| compound | space group | method | remark | result | observed |
|---|---|---|---|---|---|
| Ni2ZrGe | P63/mmc | r²SCAN | - | bulk modulus 176 GPa | - |
| Ni2Pd5Cu | I4/mmm | r²SCAN | - | mean Bader basin volume (Ni) 11.2 Å³; mean Bader basin volume (Pd) 15.3 Å³; mean Bader basin volume (Cu) 11.0 Å³ | - |
| La23Mg4Ni7 | #186 | r²SCAN | - | mean Bader charge (La) 0.61 e; mean Bader charge (Mg) -0.62 e; mean Bader charge (Ni) -1.66 e | - |
| RbMnPuO6 | #149 | HSE | - | theoretical band gap 2.63 eV | - |
| CsTaPS6 | P21/c | r²SCAN+rVV10 | - | volume 26.1 Å³/atom | volume = 26.44 Å³/atom (293 K, diffraction) |
| CsTlCrO4 | #11 | r²SCAN | - | electron density of states mass 7.9 m_e; effective density of conduction states at 300 K 5.6e+20 per cm³; distance to the next conduction band 0.00 eV; hole mass 1.3 m_e; hole density of states mass 1.9 m_e; effective density of valence states at 300 K 6.6e+19 per cm³ | - |
| Ca2ZnP2 | P63/mmc | r²SCAN | - | mean electron mass 0.44 m_e | - |
| Na2LaBiTe4 | #10 | r²SCAN+rVV10 | - | energy of formation -1.13 eV/atom | - |
| Cs3LaCl6 | C2/c | r²SCAN+rVV10 shifted to the HSE06 gap | - | refractive index at 589 nm (at 11° from c) 1.66; refractive index at 589 nm (along b) 1.67; refractive index at 589 nm (at 20° from a) 1.67 | - |
| Ca5Ge2Te2 | #64 | r²SCAN+rVV10 | - | energy above hull 0.0 meV/atom; cohesive energy 3.99 eV/atom; density 4.00 g/cm³; formation energy with spin-orbit coupling -1.296 eV/atom | - |
| Sr2Pd2In3 | C2/m | r²SCAN | - | width of hyperbolic range 0.00 eV; mean interband ε2 from 800 to 2500 nm 33 | - |
| LuPt2Si2 | #129 | r²SCAN | - | colour CIELAB (L*) 71; colour CIELAB (a*) 1; colour CIELAB (b*) 5; colour CIELAB (C*) 5 | - |
| YMgPdGa | #216 | r²SCAN | metallic, and in good metals electrons carry most of the heat | bulk over shear modulus 3.29; longitudinal sound speed 4.32 km/s; transverse sound speed 2.01 km/s; mean sound speed 2.26 km/s; Debye temperature 250 K; minimum lattice thermal conductivity 0.64 W/(m K) | - |
| In6IrCl10 | #2 | r²SCAN+rVV10 | - | mean Bader charge (In) 1.21 e; mean Bader charge (Ir) -1.18 e; mean Bader charge (Cl) -0.61 e | - |
| C4H12Si | Pnma | r²SCAN + SOC | - | r2SCAN gap with the coupling 6.32 eV | - |
| Y2Pt3Ga9 | #15 | r²SCAN | - | resistivity times mean free path along worst axis 33.8 ×10⁻¹⁶ Ω m² | - |